formula, symmetry, case, theory, remark, volume [Å³/atom], expt.
Pb4GeSn3, Amm2, -, HSE, -, 36.7, -
LaAu4Sn intermetallic, P6/mmm, -, r2SCAN+SOC, -, 22.2, -
Al3GaP2As2, Amm2, -1.6% uniaxial deformation along [100], GFN1-xTB (tight binding), -, 21.6, -
NbWSSe3, P3m1, -, rVV10, -, 21.4, -
YCo2Sn, Fm-3m, -, MACE-MPA-0 (machine-learned potential), -, 16.8, -
CsRbSbF5, Amm2, -, GGA-PBEsol, -, 20.3, -
PdInSb, Fmmm, -, SG4, -, 20.5, -
TaV3Pt4 intermetallic, I4/mmm, -, PET-OMAD-S (machine-learned potential), -, 14.3, -
RbBeBr2Cl, Cmc21, -, PET-OMat-S (machine-learned potential), doubtful: it relaxed to a cell whose proportions differ from the given one's by over 8%, 33.7, -
In2Ga2PAs3, P3m1, +2.4% uniaxial deformation along [0001], vdW-DF2, -, 29.2, -
V4MoAl intermetallic, P4/mmm, -, HISS, -, 13.6, -
scandium germanide (ScGe), P21/m, -, vdW-DF2, -, 20.6, -
magnesium zinc mercury oxide (MgZnHgO3), P2/m, -1% uniaxial deformation along [001], r²SCAN, -, 11.9, -
cadmium tin zinc telluride (CdSnZn2Te4), I-4, -, vdW-DF2, -, 38.3, -
manganese carbide (Mn4C5), I4/m, -, GGA-PBEsol, -, 8.3, -
lithium oxide (LiO8), C2/m, -, rVV10, -, 10.2, -
TiSn2S5Se, P3m1, -, HSE06+D3(BJ), -, 20.9, -
sodium magnesium mercury antimonide (NaMgHgSb), F-43m, -, r2SCAN+rVV10, -, 23.6, -
barium zinc sulfide (Ba2Zn3S5), Cmmm, -, GGA-PBEsol, -, 24.3, -
Sr2Cr3As2O2, I-4m2, "(001) biaxial strain, ε = -2%", GGA-PBEsol, -, 15.9, -
LiNbPtZn intermetallic, F-43m, -, GGA-PBEsol, -, 14.3, -
ReFeB2, Amm2, -, HSE, doubtful, 9.3, -
Ti2N, R-3m, -, BLYP, -, 13.0, Ti2N (I41/amd): volume 12.58 Å³/atom (diffraction)
yttrium titanium boride (YTiB4), Pmmm, -, r²SCAN, -, 10.4, -